First-principles data

BaSr$_2$CaSn$_2$Ti$_2$O$_{12}$ in R3m / MACE-MPA-0 (machine-learned potential) / ΔH$_f$ -2.78 eV per atom
Y3Cu4Ge4 in Immm, +1.5% uniaxial strain along [001] / PBEsol / E$_{strain}$ 2.369 meV per atom / uniaxial normal stress (compression negative) 2.875 GPa
C$_2$H$_5$N$_3$O$_3$ in Cc, at 1 GPa / PET-OMAD-S+D3(BJ) (machine-learned potential) / cell volume per atom 7.6 A^3/atom [experiment: C2H5N3O3 (Cc) at ambient pressure: volume 8.42 Å³/atom (77 K, diffraction)]
Hg3Zn4S3Te4 in R3m / PBEsol / ΔH$_f$ -0.32 eV per atom
Y2Pt4ZnGa3 in P-4m2, -3.6% uniaxial strain along [110] / r²SCAN / density of electronic states g(E) within roughly 0.2 eV on either side of the Fermi level 0.397 states/eV per atom / E$_{strain}$ 11.22 meV per atom / uniaxial normal stress (compression negative) -5.685 GPa
B4N3P in Amm2 / PBEsol / ΔH$_f$ -0.66 eV per atom
trirutile CuTa$_2$O$_6$ / r²SCAN / ΔH$_f$ -2.56 eV per atom
Y$_4$SeS$_2$ in R$\bar{3}$m / r2SCAN+rVV10 / ΔH$_f$ -1.97 eV per atom
SrSn$_2$Te$_3$ in P$\bar{3}$m1 / rVV10+SOC (remark: without LO-TO splitting) / ω$_{max}$(Γ) 136 1/cm
CdMg4S3Te2 in Imm2 / TPSSh / calculated smallest direct gap 2.297 eV
Mg$_4$Cd$_4$S$_7$Se in P3m1 / HSE06 / density 3.597 g/cm^3 / ⟨d$_{NN}$⟩ 2.490 angstrom / cell parameter a 4.114 angstrom / lattice parameter c 26.78 angstrom / average Cd-site bond length (4 nearest neighbors) 2.541 angstrom
HfMoSeTe$_3$ in P$\bar{6}$m2 / MS-PBEl / density of electronic states g(E) within roughly 0.4 eV on either side of the Fermi level 0.362 states/eV per atom
NbV2Sn6 in C222 / PET-OMat-S (machine-learned potential) / incompressibility 94 GPa
Mg$_2$Mn$_2$S$_3$Te in R3m / PBEsol / incompressibility 54 GPa
Sc$_5$Pt$_4$Sn in P4/mmm, +0.8% uniaxial strain along [100] / r²SCAN (remark: doubtful: the k-mesh, or the interpolation on it, may be too coarse) / cell volume per atom 18.9 A^3/atom
Ti$_2$InN MAX phase, -2.4% uniaxial strain along [1-100] / r²SCAN / cell parameter a 3.021 angstrom / lattice parameter c 14.14 angstrom / density 6.580 g/cm^3 / ⟨d$_{NN}$⟩ 2.299 angstrom / minimum distance from In to its nearest neighbors 2.972 angstrom / largest In–ligand distance in the first coordination shell 3.085 angstrom [experiment: unstrained Ti2InN (P63/mmc): density 6.54 g/cm³ (theoretical density from lattice parameters); unstrained Ti2InN (hexagonal, P63/mmc): a = 3.07, c = 13.97 Å]
In$_4$Ga$_2$Te$_3$Se$_3$ in P3m1, -2.4% biaxial strain in the (0001) plane / HSE06+D3 / cell parameter a 3.995 angstrom / lattice parameter c 26.39 angstrom / density 5.547 g/cm^3 / ⟨d$_{NN}$⟩ 2.640 angstrom / minimum distance from In to its nearest neighbors 2.608 angstrom / largest In–ligand distance in the first coordination shell 2.787 angstrom
BiAs$_7$S$_{12}$ in Pm, +1.6% biaxial strain in the (010) plane / r2SCAN+D3(BJ) / E$_{strain}$ 1.324 meV per atom / mean biaxial stress (tension positive) 0.563 GPa
Cs$_2$RbKCd$_4$Sb$_4$ in C2/m, at 4 GPa / r²SCAN / largest Cs–ligand distance in the first coordination shell 3.920 angstrom / volume strain ε$_V$ -14.08 %
Ge$_2$SeTe, sheet / rev-vdW-DF2 / ionization potential 4.47 eV
Fe9Al2Pt in P-3m1 / r²SCAN / ΔH$_f$ -0.14 eV per atom
Mo$_4$CuGeC$_2$ in P$\bar{6}$m2, on the lattice of Mo4AuGeC2 / PBEsol / incompressibility 174 GPa
Ti6IrBi in Pm-3, at 6 GPa / r2SCAN+SOC (remark: doubtful: the average over energy may be far from the value at the Fermi level itself, and can even change the other way) / density of electronic states g(E) within roughly 0.2 eV on either side of the Fermi level 0.971 states/eV per atom
MgZnMo$_2$As$_4$ in P$\bar{3}$m1 / MACE-MPA-0 (machine-learned potential) (remark: doubtful: it relaxed to a cell whose proportions differ from the given one's by over 8%) / incompressibility 88 GPa
MnAl in P4/mmm, -1.5% uniaxial strain along [001] / LDA / cell volume per atom 12.2 A^3/atom
In4TeSeS2 in P1 / PBEsol+D3(BJ) / calculated bandgap 0.59 eV
CaHF in P4/nmm / PBEsol / second-order elastic constant C$_{33}$ 121.5 GPa / second-order elastic constant C$_{44}$ 32.41 GPa / ν (Hill average) 0.253 / aggregate compressional wave velocity V$_P$ 6.697 km s⁻¹ / isotropic aggregate V$_S$ 3.852 km s⁻¹ / Debye temperature (elastic) 539.4 K
PbCd$_4$S$_3$Se$_2$ in Imm2 / r2SCAN+rVV10 / cell volume per atom 28.2 A^3/atom
WSb$_2$ in Pnnm / r²SCAN / cell volume per atom 23.0 A^3/atom
InF$_3$ in R$\bar{3}$c / GW (G0W0@PBEsol) / calculated smallest direct gap 7.583 eV [experiment: band gap 8.2 eV]
NbIrCuAl in P4$_2$/mmc / PET-OMAD-S (machine-learned potential) / energy per atom referenced to the F$\bar{4}$3m atomic arrangement 92.67 meV per atom
KCs$_3$I$_4$ in Cmmm / SevenNet-0 (machine-learned potential) / cell volume per atom 56.5 A^3/atom